We ran HSEsol on MgAu₅Sn in P4/mmm and found that its bulk modulus K is 111 GPa.
We ran GGA-PBEsol on SrLu₂HfO₆ in R-3 (-1% biaxial strain in the (0001) plane) and found that its m_h* (harmonic average over directions) is 3.068 m₀, its strain energy is 3.120 meV per atom and its direction-averaged in-plane stress σ_ip (positive for tension) is -3.179 GPa.
We ran r²SCAN on Cu₄InSn₂Sb in Pmm2 and found that its bulk modulus K is 82 GPa.
We ran r2SCAN+D3(BJ) on C₁₄H₁₄B₂N₂O₁₂Pt in P-1 (at 4.5 GPa) and found that its V/N is 8.3 A^3/atom. In experiments on C14H14B2N2O12Pt (P-1) at ambient pressure, the volume is 9.90 Å³/atom (173 K, diffraction).